DFT results

formula & space group & system & measured & theory & remark & result \\
\hline
distorted 1T-NbTe$_{2}$ & - & at a pressure of 6 GPa & - & r²SCAN+D3(BJ)+SOC & - & DOS at the Fermi level 0.344 states/eV per atom \\
rock-salt NaF & Fm$\bar{3}$m & at a pressure of 4 GPa & NaF (Fm-3m) at ambient pressure: band gap 11.5 eV (approximate value) & rSCAN & - & theoretical E$_{gap}$ 7.57 eV \\
CuCl$_{2}$ & P4/mmm & - & - & r²SCAN+D3(BJ) & - & average v$_{F}$ 4.786 10⁵ m/s \\
PbBr2 & Cmce & +1% biaxial strain in the (001) plane & unstrained PbBr2 (Pnma): volume 30.32 Å³/atom (diffraction) & rev-vdW-DF2 & - & atomic volume 36.5 Å³/atom \\
Sc$_{2}$V$_{2}$PtCu & P4/mmm & at a pressure of 12 GPa & - & WC & - & D(E) averaged from about 0.2 eV below to about 0.2 eV above E$_{F}$ 0.869 states/eV per atom \\
Sr$_{3}$ZrTi$_{2}$O$_{9}$ & P4/mmm & under biaxial strain of +2% in the (110) plane & - & DFT-PBEsol & - & electron effective mass m* 0.62 m₀ \\
YScAlN$_{3}$ & P3m1 & - & - & DFT-PBE & - & cell length a 3.209 Å; c-axis lattice parameter 7.774 Å; crystal density 4.858 g/cm^3; mean nearest-neighbor separation 2.230 Å \\
CdMnS2 & P3m1 & - & - & DFT-PBEsol & not the ground state & largest atomic spin magnetic moment 4.088 Bohr magnetons; energy relative to the Cm phase 13.90 meV per atom \\
ScAlN2 & R-3m & +1% biaxial strain in the (10-10) plane & - & DFT-PBE & doubtful: it includes the strain energy of another functional's geometry & strain energy -2.761 meV per atom \\
ordered Hf$_{0.5}$Ti$_{0.5}$FeH & Amm2 & under biaxial strain of +1.6% in the (001) plane & - & DFT-PBE & - & atomic volume 10.5 Å³/atom \\
CoBr$_{2}$ & - & 2D form & - & MS2 & - & electron affinity 4.88 eV \\
ZrMoTe$_{4}$ & P$\bar{6}$m2 & under biaxial strain of +1.5% in the (0001) plane & - & rev-vdW-DF2 & - & D(E) averaged from about 0.2 eV below to about 0.2 eV above E$_{F}$ 0.277 states/eV per atom; strain energy 3.713 meV per atom; half-trace of the in-plane stress tensor (compression negative) 1.513 GPa \\
D019 MoCo$_{3}$ & P6$_{3}$/mmc & - & - & DFT-PBE & - & D(E) averaged from about 0.2 eV below to about 0.2 eV above E$_{F}$ 0.750 states/eV per atom; spin polarisation near the Fermi level -9.26 %; largest atomic spin magnetic moment 0.401 Bohr magnetons \\
PbSnO2S & P4/mmm & - & - & SevenNet-0 (machine-learned potential) & - & atomic volume 17.4 Å³/atom \\
LaP$_{3}$O$_{8}$ & Cm & - & - & DFT (LDA) & - & theoretical smallest direct gap 4.564 eV \\
face-centered cubic Rh & - & - & bulk modulus 266.5 GPa (300 K) & DFT-PBEsol & - & incompressibility 291 GPa \\
BaAu$_{2}$Se$_{4}$ & I4$_{1}$/a & - & - & HSE06@PBE & - & theoretical E$_{gap}$ 0.99 eV \\
ordered Ba$_{0.5}$Sr$_{0.5}$HfO$_{3}$ & P4/mmm & under biaxial strain of +0.8% in the (001) plane & - & DFT-PBE & - & strain energy 1.888 meV per atom; half-trace of the in-plane stress tensor (compression negative) 2.825 GPa \\
Si$_{2}$GeO$_{6}$ & C222 & under biaxial strain of +1% in the (001) plane & - & DFT-PBE & - & theoretical smallest direct gap 4.524 eV \\
TaMoS$_{3}$Se & P3m1 & - & - & PBE+D3(BJ) & - & D(E) averaged from about 0.2 eV below to about 0.2 eV above E$_{F}$ 0.411 states/eV per atom \\
KHgAs & P6$_{3}$/mmc & - & volume 29.24 Å³/atom (diffraction) & SevenNet-l3i5 (machine-learned potential) & - & atomic volume 31.7 Å³/atom \\
Hf3ZrO8 & P-4m2 & +1.5% biaxial strain in the (100) plane & - & PET-OMat-S (machine-learned potential) & - & atomic volume 11.5 Å³/atom \\
MnAuNiGe & F$\bar{4}$3m & - & - & DFT (LDA) & - & D(E) averaged from about 0.2 eV below to about 0.2 eV above E$_{F}$ 0.593 states/eV per atom; average v$_{F}$ 4.777 10⁵ m/s; spin polarisation near the Fermi level -10.16 %; largest atomic spin magnetic moment 3.491 Bohr magnetons \\
InAlPSb & P3m1 & - & - & optB86b-vdW & - & D(E) averaged from about 0.2 eV below to about 0.2 eV above E$_{F}$ 0.085 states/eV per atom \\
NaLaSn$_{2}$O$_{6}$ & P4/mmm & - & - & SevenNet-0 (machine-learned potential) & - & lowest optical-branch frequency at the BZ center (negative for an imaginary mode) -92.41 cm⁻¹ \\
LaBiGa$_{2}$O$_{6}$ & P4/mmm & - & - & DFT-PBEsol & doubtful & hole effective mass (harmonic mean over directions) 1.362 m₀ \\
MgEuNi & P2$_{1}$3 & - & - & PBE+U & - & formation energy -0.02 eV per atom \\
RbFeTe$_{2}$ & C2/c & under biaxial strain of -0.75% in the (100) plane & - & DFT-PBE & - & cell length a 8.101 Å; lattice parameter b 12.92 Å; c-axis lattice parameter 5.936 Å; crystal density 4.565 g/cm^3; mean nearest-neighbor separation 2.843 Å; distance from rubidium to the closest atom in its first coordination shell 3.749 Å \\
RbNa$_{2}$NiF$_{5}$ & P4/mbm & - & - & PBE+U & - & cell length a 6.779 Å; c-axis lattice parameter 5.912 Å \\
ScGaAl$_{2}$Sb$_{4}$ & P4/mmm & - & - & revPBE & - & theoretical E$_{gap}$ 0.00 eV \\
ordered CuS$_{0.625}$Se$_{0.375}$ & P3m1 & - & - & PET-OMat-S (machine-learned potential) & - & incompressibility 79 GPa \\
ordered AlSe$_{0.5}$S$_{0.5}$ & R3m & - & - & PET-OMAD-S+D3(BJ) (machine-learned potential) & - & incompressibility 38 GPa \\